{"formula": "HgMg2SeTe2", "sg": "Imm2", "xc": "PET-MAD-S 1.6+D3(BJ) (machine-learned potential)", "volume [Å³/atom]": 31.4}
{"formula": "AgPd2", "sg": "Cmcm", "case": "at 8 GPa", "xc": "GGA-PBE", "volume [Å³/atom]": 15.3}
{"formula": "HgO3SnZn", "sg": "Cm", "case": "at 8 GPa", "xc": "GGA-PBEsol", "volume [Å³/atom]": 12.8}
{"formula": "ZnSiO3", "sg": "Cm", "xc": "GGA-PBEsol", "volume [Å³/atom]": 10.0, "measured": "ZnSiO3 (C2/c): volume 11.05 Å³/atom (diffraction)"}
{"formula": "AsBiF12Li2", "sg": "P-1", "xc": "r2SCAN meta-GGA", "volume [Å³/atom]": 12.5}
{"formula": "L10 FePd", "xc": "GGA-PBE", "volume [Å³/atom]": 13.8}
{"formula": "Ge2O8SiSn", "sg": "Immm", "xc": "rigid-ion Morse (force field)", "volume [Å³/atom]": 9.8}
{"formula": "PbSn9", "sg": "C2", "case": "at 1 GPa", "xc": "GGA-PBEsol", "volume [Å³/atom]": 26.8}
{"formula": "Cu6Ir3Pt", "sg": "P-6m2", "case": "-1.2% biaxial strain in the (0001) plane", "xc": "PET-OMAD-S (machine-learned potential)", "volume [Å³/atom]": 12.7}
{"formula": "GeSi11", "sg": "R3", "xc": "DFT-LDA", "volume [Å³/atom]": 19.8}
{"formula": "L12 Ni3Si", "case": "at 2.5 GPa", "xc": "GFN1-xTB (tight binding)", "volume [Å³/atom]": 12.1}
{"formula": "Ni", "sg": "Im-3m", "case": "at 5 GPa", "xc": "DFT-LDA", "volume [Å³/atom]": 9.9, "measured": "Ni (Fm-3m) at ambient pressure: volume 10.94 Å³/atom (293 K, diffraction)"}
{"formula": "alumotantite (AlO4Ta)", "xc": "PET-MAD-S 1.6 (machine-learned potential)", "volume [Å³/atom]": 10.0, "measured": "volume 10.06 Å³/atom (diffraction)"}
{"formula": "AsCu3S3", "sg": "R3c", "xc": "PET-MAD-S 1.6 (machine-learned potential)", "volume [Å³/atom]": 18.0}
{"formula": "MgCdSeTe", "sg": "Pmm2", "xc": "PET-OMat-S (machine-learned potential)", "volume [Å³/atom]": 31.7}
{"formula": "Ba2ISb", "sg": "P3m1", "xc": "PBEsol+D3(BJ)", "volume [Å³/atom]": 48.0}
{"formula": "CuO2Sn", "sg": "P4mm", "xc": "vdW-DF-cx", "remark": "doubtful: it relaxed to a cell whose proportions differ from the given one's by over 8%", "volume [Å³/atom]": 14.4}
{"formula": "2H-SSeW", "xc": "DFT-LDA", "volume [Å³/atom]": 18.3}
{"formula": "MgO2Zn", "sg": "P4mm", "case": "-0.75% uniaxial strain along [001]", "xc": "PET-OMAD-S (machine-learned potential)", "volume [Å³/atom]": 9.5}
{"formula": "O3Pb2", "sg": "P21/c", "case": "+3.6% uniaxial strain along [100]", "xc": "PET-MAD-S 1.6 (machine-learned potential)", "volume [Å³/atom]": 15.9, "measured": "unstrained O3Pb2 (P21/c): volume 15.28 Å³/atom (diffraction)"}
{"formula": "Sr2ZrTiO6", "sg": "I4/m", "xc": "GGA-PBEsol", "volume [Å³/atom]": 12.8}
{"formula": "CaLa2NbO6", "sg": "P21/c", "xc": "GGA-PBEsol", "volume [Å³/atom]": 13.8}
{"formula": "GaMn6N2Pd", "sg": "Fm-3m", "xc": "DFT-LDA", "volume [Å³/atom]": 10.1}
{"formula": "MoS4W", "sg": "Pm", "xc": "optB88-vdW", "volume [Å³/atom]": 18.4}